DFT results

According to DFT (PBEsol), Ba2ZnWO6 [Fm-3m] (remark: without LO-TO splitting) has a top zone-centre optical mode of 810 cm^-1. Experiment gives it a highest zone-centre phonon of 822 cm⁻¹ (powder, Raman).